Calculated properties

GW (G₀W₀@HSE06) run on Cs2Ag2HfS4 [C222, #21], on the lattice of Cs2Na2HfS4 finished: theoretical lowest direct band-gap energy E_dir = 3.977 eV
r2SCAN+D3(BJ) run on Bi2SbGaS6 [R3m] finished: V/N = 23.7 Å³ per atom
DFT-PBEsol run on EuPd5 [P6/mmm] finished: lattice parameter a = 5.287 Å, c-axis length = 4.379 Å, crystal density = 10.72 g cm⁻³, mean nearest-neighbour (NN) spacing = 2.720 Å, minimum first-shell distance around Pd = 2.643 Å, longest Pd–neighbour distance in the first coordination sphere = 2.669 Å
MACE-MPA-0 (machine-learned potential) run on Mn2CoAuSb2 [P-4m2, #115] finished: V/N = 19.4 Å³ per atom
revTPSS run on SrInN [P4/nmm, #129] finished: N(E) within ~0.2 eV of EF = 0.171 states/eV per atom
MACE-MPA-0 (machine-learned potential) run on cubic antiperovskite Ca3GeO [Pm-3m, #221], at 4 GPa finished: V/N = 20.6 Å³ per atom; vs observed: Ca3GeO (Pm-3m) at ambient pressure: volume 21.14 Å³/atom (diffraction)
r2SCAN+rVV10 run on Ta3Ni [Pm-3n, #223], on the lattice of Ta3Pd finished: theoretical band gap = 0.00 eV
GW (G₀W₀@PBEsol) run on SrCu6F8 [R-3, #148] finished: theoretical band gap = 1.37 eV